Computed values

LDA predicts that wurtzite SiGe [P63mc] (remark: without LO-TO splitting) has a highest-frequency Γ mode without LO–TO splitting of 409 cm⁻¹. When Si0.5Ge0.5 (diamond-type random alloy, Fd-3m) is measured, the highest zone-centre phonon is 490 cm⁻¹ (film, 300 K, Raman scattering).
GGA-PBE gives Li2MgPb [Fm-3m] (remark: without LO-TO splitting) a highest-frequency Γ mode without LO–TO splitting of 306 cm⁻¹.
PBEsol+D3(BJ) predicts that wurtzite GaAs (remark: without LO-TO splitting) has a highest-frequency Γ mode without LO–TO splitting of 275 cm⁻¹. Experiment gives GaAs (P63mc) a highest zone-centre phonon of 267 cm⁻¹ (nanostructure, Raman scattering at room temperature).
LDA predicts that BaSe2 [I4/mmm] (remark: without LO-TO splitting) has a highest-frequency Γ mode without LO–TO splitting of 263 cm⁻¹.
MACE-MPA-0 (machine-learned potential) gives SnGe2O6 [C2] (remark: without LO-TO splitting) a highest-frequency Γ mode without LO–TO splitting of 803 cm⁻¹.
LDA predicts that Ga2AlAs3 [P3m1] (-2.4% biaxial strain parallel to (10-10)) (remark: without LO-TO splitting) has a highest-frequency Γ mode without LO–TO splitting of 389 cm⁻¹.
r²SCAN+rVV10 predicts that MoRu2Al [Fm-3m] (remark: without LO-TO splitting) has a highest-frequency Γ mode without LO–TO splitting of 323 cm⁻¹.
SevenNet-l3i5 (machine-learned potential) predicts that CdSiH3F3 [Pmmm] (remark: without LO-TO splitting) has a highest-frequency Γ mode without LO–TO splitting of 1090 cm⁻¹.
revPBE gives SnO2 [P42/nmc] (remark: without LO-TO splitting) a highest-frequency Γ mode without LO–TO splitting of 680 cm⁻¹. In the lab, SnO2 (rutile, P42/mnm) shows a highest zone-centre phonon of 782 cm⁻¹ (single crystal, B2g, Raman active).
PET-OMat-S (machine-learned potential) predicts that Ni3Sn2Bi2 [C2/m] (remark: without LO-TO splitting) has a highest-frequency Γ mode without LO–TO splitting of 194 cm⁻¹.
PET-OMat-S+D3(BJ) (machine-learned potential) predicts that WMoS2Se2 [P3m1] (under biaxial strain of +2% in the (0001) plane, other dimensions fixed) (remark: without LO-TO splitting) has a highest-frequency Γ mode without LO–TO splitting of 433 cm⁻¹.
CHGNet 0.3.0 (machine-learned potential) gives SiC [P63/mmc] (ε_[11-20] = +1%, uniaxial) (remark: without LO-TO splitting) a highest-frequency Γ mode without LO–TO splitting of 665 cm⁻¹. Experiment gives unstrained SiC (3-layer polytype, F-43m) a highest zone-centre phonon of 795 cm⁻¹ (Raman).
LDA predicts that Cd2AsI [R-3m] (remark: without LO-TO splitting) has a highest-frequency Γ mode without LO–TO splitting of 140 cm⁻¹.
GGA-PBEsol predicts that galena (PbS) (remark: without LO-TO splitting) has a highest-frequency Γ mode without LO–TO splitting of 93 cm⁻¹. Measurements on PbS (Fm-3m) find a highest zone-centre phonon of 65.04 cm⁻¹ (300 K, zone-centre TO phonon).
PET-OMat-S (machine-learned potential) gives Mg4CdHgO6 [P2/m] (remark: without LO-TO splitting) a highest-frequency Γ mode without LO–TO splitting of 542 cm⁻¹.
LDA gives rock-salt RbI (remark: without LO-TO splitting) a highest-frequency Γ mode without LO–TO splitting of 86 cm⁻¹. Measurements on RbI (Fm-3m) find a highest zone-centre phonon of 76 cm⁻¹ (film, far-infrared transmission).
GGA-PBEsol predicts that wolframite-type MgWO4 [P2/c] (under biaxial strain of +1.6% in the (100) plane, other dimensions fixed) (remark: without LO-TO splitting) has a highest-frequency Γ mode without LO–TO splitting of 883 cm⁻¹. In experiments on unstrained MgWO4 (wolframite, P2/c), the highest zone-centre phonon is 916.8 cm⁻¹ (highest Raman-active mode (Ag); infrared modes not listed, Raman spectroscopy).
GGA-PBEsol predicts that SrSnO3 [Imma] (-1.5% biaxial strain parallel to (001)) (remark: without LO-TO splitting) has a highest-frequency Γ mode without LO–TO splitting of 749 cm⁻¹.
GGA-PBE predicts that 2H-Au (remark: without LO-TO splitting) has a highest-frequency Γ mode without LO–TO splitting of 129 cm⁻¹.
MEAM (force field) gives δ-TiN (+2% biaxial strain parallel to (110)) (remark: without LO-TO splitting) a highest-frequency Γ mode without LO–TO splitting of 542 cm⁻¹.
MACE-MPA-0 (machine-learned potential) predicts that Cu6MgO4 [P63mc] (remark: without LO-TO splitting) has a highest-frequency Γ mode without LO–TO splitting of 534 cm⁻¹.
PET-OMAD-S (machine-learned potential) gives an isolated sheet of GeSe (biaxial strain ε∥ = +2%) (remark: without LO-TO splitting) a highest-frequency Γ mode without LO–TO splitting of 236 cm⁻¹.
GGA-PBEsol predicts that ThPt2Si2 [I4/mmm] (remark: without LO-TO splitting) has a highest-frequency Γ mode without LO–TO splitting of 428 cm⁻¹.
PBE+D3(BJ) gives WMoSe4 [P-6m2] (+1.5% biaxial strain parallel to (0001)) (remark: without LO-TO splitting) a highest-frequency Γ mode without LO–TO splitting of 345 cm⁻¹.
GGA-PBEsol gives an isolated sheet of TiSe2 (remark: without LO-TO splitting) a highest-frequency Γ mode without LO–TO splitting of 309 cm⁻¹.
MACE-MPA-0 (machine-learned potential) predicts that MgZnSn2O6 [R3] (remark: without LO-TO splitting) has a highest-frequency Γ mode without LO–TO splitting of 596 cm⁻¹.
GGA-PBE gives hcp Ag [P63/mmc] (+1.5% biaxial strain in the (0001) plane) (remark: without LO-TO splitting) a highest-frequency Γ mode without LO–TO splitting of 157 cm⁻¹.
GGA-PBE predicts that MgZnO2 [R-3m] (ε_[1-100] = +1%, uniaxial) (remark: without LO-TO splitting) has a highest-frequency Γ mode without LO–TO splitting of 522 cm⁻¹.
GGA-PBEsol predicts that Hf3TiO8 [I-42m] (remark: without LO-TO splitting) has a highest-frequency Γ mode without LO–TO splitting of 737 cm⁻¹.
GGA-PBEsol gives ZrO2 [Pca21] (-0.5% biaxial strain in the (001) plane) (remark: without LO-TO splitting) a highest-frequency Γ mode without LO–TO splitting of 719 cm⁻¹. When unstrained ZrO2 (monoclinic, P21/c) is measured, the highest zone-centre phonon is 753 cm⁻¹ (powder, Raman spectroscopy).
LDA predicts that In2S3 [R-3m] (+1.5% biaxial strain parallel to (0001)) (remark: without LO-TO splitting) has a highest-frequency Γ mode without LO–TO splitting of 284 cm⁻¹. Experimentally, unstrained In2S3 (beta, I41/amd) has a highest zone-centre phonon of 368 cm⁻¹ (300 K, Raman).
GGA-PBE gives InN [F-43m] (remark: without LO-TO splitting) a highest-frequency Γ mode without LO–TO splitting of 431 cm⁻¹. In the lab, InN (F-43m) shows a highest zone-centre phonon of 457 cm⁻¹ (film, Raman scattering).